HSEsol predicts that a two-dimensional structure of Sb₂Se₃ (#62) (1 layer) has a computed Eg of 1.34 eV. When bulk Sb2Se3 (orthorhombic, (Sb2Se3)n ribbons along c, Pnma) is measured, the band gap is 1.29 eV (single crystal, 300 K, optical absorption).
PBEsol predicts that Na₃LiV₄O₁₂ (#5) has an E_form of -2.36 eV per atom.
MS2 gives a two-dimensional structure of InS an electron affinity χ of 4.29 eV.
MS2 gives a C(N) center (site 1 of 6) in TiTaNb₄N₆ (#156) (16.7% C) a density of states within about 0.4 eV of the Fermi energy of 0.352 states/eV per atom.